Crystal; Space group; System; Functional; Remark; Result; measured
Hg4 Se1 Te3; Pm, #6; -; GGA-PBEsol; -; lowest optical phonon at the zone centre (negative if imaginary) 14.42 cm⁻¹; -
TiHfS3Se; P3m1; -; rVV10; -; "elastic constant C44 10.76 GPa; Poisson's ratio (Hill average) 0.238"; -
As2 Ga5 P3; Cm, #8; pressurized to 3 GPa; HSE; -; computed band gap 2.04 eV; GaAs0.4P0.6 (alloy, F-43m) at ambient pressure: band gap = 2.1 eV (300 K)
Cu2 Ga1 Sc1; P4/mmm, #123; -; HSE12; -; volume 15.5 Å³/atom; Cu2 Ga1 Sc1 (Fm-3m): volume = 14.59 Å³/atom (diffraction)
As1 Cd1 P1 Sn1; I212121, #24; -; LDA; -; volume 25.7 Å³/atom; -
Cd4SeTe3; I-42m; -; r2SCAN+D3(BJ)-ATM; doubtful; "mean electronic relative permittivity 7.312; long-wavelength refractive index (mean over directions) 2.704"; -
Cs1 P3; I4/mcm, #140; -; GGA-PBEsol; without LO-TO splitting; highest zone-center phonon 788 cm-1; -
La1 P1 Pt3; P4mm, #99; -; LDA; -; volume 17.7 Å³/atom; -
Se4 Sr5 Te1; I4/m, #87; -; HSE; -; computed band gap 2.93 eV; -
Cs1 F6 Ge1 Li1; P312, #149; -; r²SCAN; -; static dielectric constant 5.2; -
C3 Ge2 Hf1 Si4; Cm, #8; -; GGA-PBEsol; -; lowest optical phonon at the zone centre (negative if imaginary) 62.76 cm⁻¹; -
Ag2 O4 U1; I4/mmm, #139; -; r²SCAN; -; hole mass (harmonic mean over directions) 1.169 m_e; -